tetragonal InGa5Al2P8 (space group I-4) / GGA-PBE / V/N: 22 Å3/atom
ilmenite-type CaSnO3 / GGA-PBEsol / V/N: 14 Å3/atom [experimental value: volume 13.29 Å³/atom (diffraction)]